Calculated properties

Formula, Space group, Theory, Maximum atom-resolved spin moment [Bohr magnetons], experiment
monoclinic ferric orthophosphate, -, r²SCAN, 4.150, "FePO4 (Pnma): ordered moment 4.15 μB (for Fe, at 2 K, by neutron diffraction, on a powder)"
BaI₆O₁₈V, #1, PBE+U, 1.010, -
HfMn₆Si₆, #191, PBE, 1.800, -
GaLi₄O₈V₃, #12, PBE+U, 1.860, -